First-principles data

Q: What does GGA-PBEsol give for GaAl3O6 in R3 (-0.75% biaxial strain in the (11-20) plane)?
A: The lattice constant a is 4.811 Å, the lattice constant c is 13.02 Å, the density is 4.678 g/cm³, the mean distance to the nearest neighbour is 1.865 Å, the shortest distance from Al to its first shell of neighbours is 1.856 Å and the longest distance from Al to its first shell of neighbours is 1.982 Å.

In experiments on Rb2SnCl6 (Fm-3m), a = 10.02 Å (single crystal, 105 K, single-crystal X-ray diffraction).
Task: estimate the GGA-PBE result for vacancy-ordered double perovskite Rb2SnCl6 in Fm-3m.
Answer: lattice constant a 10.42 Å, density 2.947 g/cm³ and mean distance to the nearest neighbour 2.742 Å

In the lab, TaS2 (R3m) shows a = 3.32, c = 17.9 Å (3R). In the lab, TaS2 (phase not stated) shows a density of 6.9 g/cm³.
Q: What does r2SCAN+D3(BJ) give for 3R-TaS₂?
A: The lattice constant a is 3.321 Å, the lattice constant c is 18.30 Å, the density is 6.984 g/cm³, the mean distance to the nearest neighbour is 2.466 Å, the shortest distance from Ta to its first shell of neighbours is 2.466 Å and the longest distance from Ta to its first shell of neighbours is 2.468 Å.

Task: estimate the LDA result for Sc₄InN₅ in R3̄m, no. 166.
Answer: lattice constant a 3.173 Å, lattice constant c 38.51 Å, density 5.411 g/cm³, mean distance to the nearest neighbour 2.226 Å, shortest distance from Sc to its first shell of neighbours 2.205 Å and longest distance from Sc to its first shell of neighbours 2.235 Å

Task: estimate the GGA-PBE result for VNbO4 in Imm2.
Answer: lattice constant a 3.999 Å, lattice constant b 6.219 Å, lattice constant c 8.725 Å, density 3.181 g/cm³ and mean distance to the nearest neighbour 1.875 Å

Task: estimate the r2SCAN+D3(BJ) result for NbMo3S8 in Pmm2.
Answer: lattice constant a 3.215 Å, lattice constant b 12.16 Å, lattice constant c 5.570 Å, density 4.858 g/cm³, mean distance to the nearest neighbour 2.410 Å and shortest distance from S to its first shell of neighbours 2.404 Å

Q: What does LDA give for AgCu₅Sn₂ in Pm, no. 6 (-0.5% biaxial strain in the (001) plane)?
A: The lattice constant a is 4.804 Å, the lattice constant b is 4.261 Å, the lattice constant c is 5.517 Å, the density is 9.751 g/cm³, the mean distance to the nearest neighbour is 2.599 Å and the shortest distance from Sn to its first shell of neighbours is 2.673 Å.

Q: What does GGA-PBE give for PtCuAl₃ in P3̄m1, no. 164?
A: The lattice constant a is 4.241 Å, the lattice constant c is 10.14 Å, the density is 7.140 g/cm³ and the mean distance to the nearest neighbour is 2.489 Å.

Experimentally, unstrained InAs (F-43m) has a density of 5.66 g/cm³ (given as specific gravity). Experimentally, unstrained InAs (sphalerite, F-43m) has a = 6.058 Å (298 K).
Q: What does GGA-PBEsol give for InAs (-1% uniaxial strain along [111])?
A: The lattice constant a is 6.079 Å, the density is 5.612 g/cm³, the mean distance to the nearest neighbour is 2.626 Å, the shortest distance from As to its first shell of neighbours is 2.626 Å, the longest distance from As to its first shell of neighbours is 2.634 Å and the mean transverse strain is 0.262 %.

Task: estimate the GGA-PBEsol result for Ba₃TaTi₂O₉ in Cmmm, no. 65.
Answer: lattice constant a 5.672 Å, lattice constant b 17.01 Å, lattice constant c 4.011 Å, density 7.144 g/cm³, mean distance to the nearest neighbour 2.151 Å and shortest distance from Ti to its first shell of neighbours 1.979 Å

Q: What does GGA-PBEsol give for Nb3Al5 in Pmmm (-1.5% biaxial strain in the (001) plane)?
A: The lattice constant a is 3.779 Å, the lattice constant b is 3.962 Å, the lattice constant c is 8.421 Å, the density is 5.449 g/cm³, the mean distance to the nearest neighbour is 2.723 Å and the shortest distance from Al to its first shell of neighbours is 2.691 Å.

As measured, InS (Pnnm) has a = 4.443, b = 10.642, c = 3.94 Å (diffraction, on the paper's own axes) and a density of 5.18 g/cm³.
Task: estimate the GGA-PBEsol result for orthorhombic InS.
Answer: lattice constant a 4.383 Å, lattice constant b 10.68 Å, lattice constant c 3.949 Å, density 5.279 g/cm³, mean distance to the nearest neighbour 2.516 Å and shortest distance from S to its first shell of neighbours 2.516 Å

Task: estimate the GGA-PBEsol result for ZrTaTi₂Si₄ in Cmmm, no. 65 (-1% uniaxial strain along [100]).
Answer: lattice constant a 7.272 Å, lattice constant b 8.930 Å, lattice constant c 3.778 Å, density 6.500 g/cm³, mean distance to the nearest neighbour 2.614 Å and shortest distance from Ti to its first shell of neighbours 2.625 Å

Task: estimate the GGA-PBE result for MgIrAs2 in R3m (at 6 GPa).
Answer: lattice constant a 3.989 Å, lattice constant c 19.41 Å, density 6.825 g/cm³, mean distance to the nearest neighbour 2.387 Å, shortest distance from Ir to its first shell of neighbours 2.334 Å and longest distance from Ir to its first shell of neighbours 2.357 Å

Experimentally, unstrained TaO2 (tetragonal, P42/mnm) has a density of 10 g/cm³ (298 K). Experimentally, unstrained TaO2 (δ, tP6, P42/mnm) has a = 4.71 Å.
Q: What does r²SCAN give for rutile TaO2 in P42/mnm (+0.5% biaxial strain in the (001) plane)?
A: The lattice constant a is 4.999 Å, the lattice constant c is 2.841 Å, the density is 9.961 g/cm³, the mean distance to the nearest neighbour is 2.009 Å, the shortest distance from O to its first shell of neighbours is 2.009 Å and the longest distance from O to its first shell of neighbours is 2.085 Å.

Measurements on BaTiO3 (Amm2) find a = 3.99, b = 5.669, c = 5.682 Å (diffraction, on the paper's own axes). Measurements on unstrained BaTiO3 (phase not stated) find a density of 6.017 g/cm³ (annealed commercial powder, X-ray diffraction).
Task: estimate the GGA-PBE result for orthorhombic perovskite BaTiO₃ (-1.5% biaxial strain in the (010) plane).
Answer: lattice constant a 3.922 Å, lattice constant b 5.845 Å, lattice constant c 5.771 Å, density 5.853 g/cm³, mean distance to the nearest neighbour 2.061 Å and shortest distance from Ba to its first shell of neighbours 2.755 Å